Computed values

CoFeSc$_{4}$ (space group P4/mmm) by r²SCAN + SOC => spin magnetisation 0.18 T
NiMn5S8 (space group F-43m) by r²SCAN + SOC => spin magnetisation 0.42 T
NiV$_{6}$Ge (space group Pm$\bar{3}$) by r²SCAN + SOC => spin magnetisation 0.35 T
CsMnCr(CN)6 (space group F-43m) by r²SCAN + SOC => spin magnetisation 0.07 T
RuFe$_{2}$V (space group F$\bar{4}$3m) by r²SCAN + SOC => spin magnetisation 1.12 T
TiCr$_{4}$CuSe$_{8}$ (space group F$\bar{4}$3m) by r²SCAN + SOC => spin magnetisation 0.52 T
CuNi$_{3}$Co$_{2}$ (space group P4/mmm) by r²SCAN + SOC => spin magnetisation 1.04 T
Al$_{2}$MnV$_{3}$ (space group P4mm) by r²SCAN + SOC => spin magnetisation 0.06 T
NpMnRbO$_{6}$ (space group P312) by r²SCAN + SOC => spin magnetisation 0.23 T
ZnNiCoNb (space group F$\bar{4}$3m) by r²SCAN + SOC => spin magnetisation 0.45 T
AgCo$_{4}$Zr (space group F$\bar{4}$3m) by r²SCAN + SOC => spin magnetisation 0.85 T
NH$_{4}$GdP$_{4}$O$_{12}$ (space group C2/c) by r²SCAN + SOC => spin magnetisation 0.34 T
RuMnTi$_{2}$ (space group Fm$\bar{3}$m) by r²SCAN + SOC => spin magnetisation 0.15 T
CuKAsO$_{4}$ (space group I$\bar{4}$) by r²SCAN + SOC => spin magnetisation 0.10 T
InRhVTi (space group F$\bar{4}$3m) by r²SCAN + SOC => spin magnetisation 0.55 T
Ti2CrNi (space group P4/mmm) by r²SCAN + SOC => spin magnetisation 0.14 T
Fe$_{2}$V$_{4}$N (space group Fd$\bar{3}$m) by r²SCAN + SOC => spin magnetisation 0.62 T
Fe11Si5 (space group Pm-3m) by r²SCAN + SOC => spin magnetisation 1.09 T
MoFe4Rh (space group F-43m) by r²SCAN + SOC => spin magnetisation 1.41 T
VCoSb (space group F-43m) by r²SCAN + SOC => spin magnetisation 0.24 T [observed: saturation moment per atom = 0.06 μB (C1b, annealed at 850 C, weak itinerant ferromagnet, static magnetization)]
AlAuPdMn (space group F$\bar{4}$3m) by r²SCAN + SOC => spin magnetisation 0.84 T
TaCoNi4 (space group F-43m) by r²SCAN + SOC => spin magnetisation 0.36 T
GaCuFe$_{2}$ (space group I4/mmm) by r²SCAN + SOC => spin magnetisation 1.22 T [observed: GaCuFe2 (F-43m): saturation moment per atom = 0.85 μB (polycrystal, 5 K, SQUID magnetometry at 5 T)]
NiFe (space group Pmmn) by r²SCAN + SOC => spin magnetisation 1.82 T [observed: NiFe (fcc, Fm-3m): saturation magnetisation = 1.6 T]
AlNi$_{9}$Fe$_{2}$ (space group P4/mmm) by r²SCAN + SOC => spin magnetisation 1.04 T
CrCo5Ga4 (space group P4/mmm) by r²SCAN + SOC => spin magnetisation 0.41 T
cubic cesium europium chloride by r²SCAN + SOC => spin magnetisation 0.47 T
Mn6FeCo5 (space group Immm) by r²SCAN + SOC => spin magnetisation 1.89 T
Co$_{2}$V$_{4}$N (space group Fd$\bar{3}$m) by r²SCAN + SOC => spin magnetisation 0.51 T
Co$_{3}$Y$_{2}$Si (space group R$\bar{3}$m) by r²SCAN + SOC => spin magnetisation 0.34 T
Cu$_{4}$MnHf (space group F$\bar{4}$3m) by r²SCAN + SOC => spin magnetisation 0.58 T
Ni$_{12}$Mn$_{3}$Si (space group P4/mmm) by r²SCAN + SOC => spin magnetisation 1.15 T